First-principles data

Task: estimate the MACE-MPA-0 (machine-learned potential) result for ZrW2 (Fd-3m).
Answer: volume 18.8 Å³ per atom
When it is measured, the volume is 18.40 Å³/atom (diffraction).

Task: estimate the PET-OMAD-S+D3(BJ) (machine-learned potential) result for half-Heusler NiSbSc (+2.25% isotropic strain within the (001) plane).
Answer: volume 18.2 Å³ per atom